Calculated properties

compound	symmetry	system	experiment	functional	remark	result
orthorhombic Cd₃Se₂S	Cmc2₁, orthorhombic	-	-	r2SCAN+rVV10	-	magnetization M 0.0 μB/atom
trigonal Ti₇W₆O₃₀	P3, trigonal	-	-	r2SCAN meta-GGA	the magnetic order is undecided	largest atomic magnetic moment 0.40 μB; magnetisation μ0M 0.04 T; magnitude of the spin polarisation of the Fermi-level density of states 31 %; E(lowest non-FM order) − E(FM) 0.0 meV per magnetic atom
cubic Ta₃Ga₂	P4₁32, cubic	-	-	r2SCAN meta-GGA	-	elastic shear modulus 98 GPa; Young's modulus of elasticity 249 GPa
B2 NiAl	Pm-3m	-	-	r2SCAN meta-GGA	-	formation energy E_f of the most favorable swap defect between two different elements 2.38 eV
trigonal Ti₃TaAl₂C₂	P3m1, trigonal	-	-	r2SCAN meta-GGA	-	calculated energy gap 0.0 eV
Ti4Cd2N	Fd-3m	(210) surface	-	r2SCAN+rVV10	-	surface formation energy 1.7 J/m²
ZrVO4	P2/c	-	-	r2SCAN+U	-	elastic shear modulus 100 GPa; Young's modulus of elasticity 262 GPa
orthorhombic Zr₂TiN₃	Immm, orthorhombic	-	-	r2SCAN meta-GGA	-	bulk elastic modulus 265 GPa
orthorhombic K₂Pb₂Te₃	Pnma, orthorhombic	-	-	r2SCAN+rVV10	-	D_calc 5.52 g/cm3; formation energy ΔEcp relative to the most competing phases 22 meV atom⁻¹; cohesive energy of the solid 3.00 eV atom⁻¹
Ba2CdAs2	Ibam	-	-	r2SCAN meta-GGA	-	elastic shear modulus 18 GPa; Young's modulus of elasticity 46 GPa
tetragonal AgCdAlTe₃	I-42d, tetragonal	-	-	HSE06 hybrid DFT	-	calculated minimum direct energy gap 1.74 eV; calculated fundamental gap including spin–orbit effects 1.52 eV
cubic Nb₃Zn₃N	Fd-3m, cubic	-	-	r2SCAN meta-GGA	-	bulk elastic modulus 185 GPa
orthorhombic barium zinc niobate	Cmmm, orthorhombic	-	-	r2SCAN meta-GGA	-	cell volume per atom 14 Å3/atom
monoclinic Tl₃Ca₄O₉	C2/m, monoclinic	-	-	r2SCAN+rVV10	-	degree of elongation of the equilibrium particle shape 1.19; particle flatness (Wulff model) 1.045; Wulff-shape surface energy Σγ_hkl A_hkl/ΣA_hkl 0.96 J/m²; energy of formation for a particle 5 nanometres in size -1.898 eV atom⁻¹; sphericity of the Wulff shape 0.90
trigonal SrMg₂As₂	P-3m1, trigonal	-	-	HSE06 hybrid DFT	-	calculated minimum direct energy gap 2.32 eV; calculated fundamental gap including spin–orbit effects 1.85 eV
hexagonal SrGaSn	P6₃/mmc, hexagonal	-	-	r2SCAN+rVV10	-	D_calc 5.47 g/cm3; formation energy ΔEcp relative to the most competing phases -20 meV atom⁻¹; cohesive energy of the solid 3.47 eV atom⁻¹; density of states at the Fermi level 0.16 per eV per atom
monoclinic BaGaN	C2/m, monoclinic	-	-	r2SCAN meta-GGA	-	heat of formation -0.6 eV atom⁻¹
cubic CaGdAl₄	F-43m, cubic	(100) slab	-	r2SCAN meta-GGA	-	surface formation energy 1.2 J/m²
CaAl2P2	P63/mmc	-	-	r2SCAN meta-GGA	-	calculated energy gap 0.5 eV
orthorhombic SrAlH₅	Pnma, orthorhombic	-	-	r2SCAN meta-GGA	-	magnetization M 0.0 μB/atom
orthorhombic Ni₃RhGe₂	Pmc2₁, orthorhombic	(010) slab, treated as non-magnetic	-	r2SCAN meta-GGA	-	surface formation energy 1.8 J/m²
monoclinic Tl₂F₃	C2/m, monoclinic	-	-	r2SCAN meta-GGA	-	calculated energy gap 1.8 eV
hexagonal tantalum digermanide	P6₂22, hexagonal	-	volume = 15.79 Å³/atom (diffraction)	DFT-LDA	-	cell volume per atom 15 Å3/atom
orthorhombic TiGeO₄	Cmmm, orthorhombic	-	-	G₀W₀@r2SCAN, before the exciton	-	calculated QP gap Eg (G₀W₀, no e–h interaction) 3.20 eV